formula & symmetry & case & expt. & functional & result \\
\hline
Sr4Lu6O13 & P2_1/m & compare: mixture & - & PBEsol against the same mixture & E(compound) − E(competing-phase mixture) in PBEsol 23 meV per atom \\
SeOBr2 (seleninyl bromide) & P2_12_12_1 & - & - & r2SCAN+D4 & volume 27.1 Å³/atom \\
C3H2N2Cl12 & P1 & - & - & PBE+D3 & net magnetic moment μ 0.00 μB/atom \\
ZrCuZn & P4_122 & - & - & r²SCAN & volume 15.9 Å³/atom \\
KMgIr4ZnP2 & P4/mmm & - & - & r²SCAN & E_f -0.50 eV per atom \\
NaMnSnO4 & Pnma & - & - & r2SCAN+U+rVV10 & E_f -1.99 eV per atom \\
CaRh2Si2 & I4/mmm & - & - & r²SCAN & volumetric mass density 6.04 g/cm^3; signed distance to the hull of all other phases (positive above) -115 meV per atom; E_coh per atom 5.51 eV per atom; DOS(E_F) 0.28 per eV per atom \\
CrNb3N4 & Pm-3m & - & - & PBE & volumetric mass density 7.68 g/cm^3; E_coh per atom 6.60 eV per atom; DOS(E_F) 0.48 per eV per atom \\
LaYS3 (lanthanum yttrium sulfide) & Cmc2_1 & - & LaYS3 (P21/m): band gap = 2.0 eV (at an unstated temperature) & HSE06 & calculated band gap 1.61 eV \\
BeHfN2 & P3m1 & - & - & DD-r2SCANH with spin-orbit coupling & calculated band gap 3.35 eV \\
Cu4NiO5 & C2/m & - & - & r²SCAN & site magnetic moment (max.) 1.55 Bohr magnetons; saturation magnetization 0.00 T; magnetic energy difference ΔE = E_other − E_FM (lowest-energy other order) -66 meV per magnetic atom \\
hexagonal GST-225 & P-3m1 & - & density = 6.441 g/cm³ (trigonal, X-ray density) & r2SCAN+rVV10 & volumetric mass density 6.34 g/cm^3; signed distance to the hull of all other phases (positive above) 6 meV per atom; E_coh per atom 3.00 eV per atom \\
PdPb7 & I4/m & - & - & r²SCAN & volume 29.2 Å³/atom \\
ZrBr (zirconium monobromide) & P3m1 & - & - & r2SCAN+rVV10 & net magnetic moment μ 0.00 μB/atom \\
Na2CdGeS4 & I-4 & - & - & HSEsol & calculated band gap 3.42 eV \\
CsNbTe3 & C222_1 & - & - & r²SCAN & net magnetic moment μ 0.00 μB/atom \\
Rb2PdAu2(CN)4 & P-1 & - & - & r2SCANh & E_f -0.01 eV per atom \\
RbBiMgPdO6 & P312 & metal: Al, role: anode & - & r2SCAN+rVV10 & average potential for aluminum uptake down to 0.05 V 1.40 V; Al storage capacity down to 0.05 V 849 mAh/g; ΔV/V (Al half-cell, discharged to 0.05 V) 37 % \\
CsKZrF6 & P3m1 & - & - & r²SCAN & net magnetic moment μ 0.00 μB/atom \\
Ca3Fe2O5Br2 & I4/mmm & - & - & r2SCAN+U & E_f -2.40 eV per atom \\
Na2ZnCoO4 & Pc & - & - & r²SCAN & E_f -1.48 eV per atom \\
LiTi2S4 & Fd-3m & - & - & PBE & shear modulus μ 24 GPa; elastic modulus 63 GPa \\
HfZrI6 & Pmn21 & - & - & r2SCAN+rVV10 & volume 38.0 Å³/atom \\
KMnHO & I2_12_12_1 & - & - & r2SCAN+rVV10 & net magnetic moment μ 0.00 μB/atom \\
BaSn3 & I4/mmm & - & BaSn3 (P63/mmc): formation enthalpy = -189 kJ/mol (relative to gray tin) & r²SCAN & E_f -0.48 eV per atom \\
LuScAl2 & Fm-3m & - & - & r²SCAN & incompressibility 77 GPa \\
Ba2Co2O5 & P4/mmm & double counting: following, kelvin: 600 & - & PBEsol+DMFT at 600 K, paramagnetic & E_g (DMFT, paramagnetic) 1.5 eV; maximum persistent local moment μ_loc (one Cartesian component, paramagnetic DMFT) 3.6 Bohr magnetons; largest unscreened (instantaneous) local moment along one axis within DMFT 3.67 Bohr magnetons \\
Ga2Zr5N3 & R-3m & - & - & PBE & E_f -1.27 eV per atom \\
TlLaSe2 & P6_3/mmc & - & - & HSE06 with spin-orbit coupling & HSE06 lowest direct band gap minus fundamental band gap, both including spin–orbit coupling 0.61 eV \\
CeScN2 & R-3m & - & - & r²SCAN & volume 13.7 Å³/atom \\
NiF2 (nickel difluoride) & R-3m & - & NiF2 (rutile, P42/mnm): ordered moment = 2 μB (for Ni) & PBE & site magnetic moment (max.) 1.65 Bohr magnetons; saturation magnetization 0.56 T; magnetic energy difference ΔE = E_other − E_FM (lowest-energy other order) 0.0 meV per magnetic atom \\
LuZnPSe & P6_3mc & - & - & r2SCAN+rVV10 & volumetric mass density 6.75 g/cm^3; signed distance to the hull of all other phases (positive above) 41 meV per atom; E_coh per atom 4.41 eV per atom \\